La4PAsSb2 [No. 10]; DFT-r2SCAN (remark: without LO-TO splitting); top optical phonon: 205 cm⁻¹
Ba2BiTaO6 [No. 12], +1% biaxial strain parallel to (100); PET-OMat-S (machine-learned potential); energy relative to the unstrained cell: 2.560 meV/atom; mean in-plane stress, positive in tension: 2.482 GPa
Y2Se3 (diyttrium triselenide) [No. 70], keeping the Y2S3 lattice; DFT-HSE06; lowest optical phonon at the zone centre (negative if imaginary): 44.13 cm⁻¹
MgCd2S2Se [No. 119], +1.6% biaxial strain parallel to (001); DFT-PBEsol; calculated band gap: 1.3 eV
TiSe2 (titanium(IV) selenide) [No. 136]; DFT-PBEsol; volume: 22 Å³ per atom [measured: TiSe2 (P-3m1): volume = 21.80 Å³/atom (diffraction)]
Sb2Se2Te [No. 8]; rVV10; volume: 30 Å³ per atom [measured: Sb2Se2Te (R3m): volume = 28.79 Å³/atom (diffraction)]
YTiB4 [P6/mmm]; DFT-PBEsol; calculated band gap: 0.0 eV
Sc6AlGaSi4 [No. 12]; PET-OMat-S (machine-learned potential); bulk modulus: 91 GPa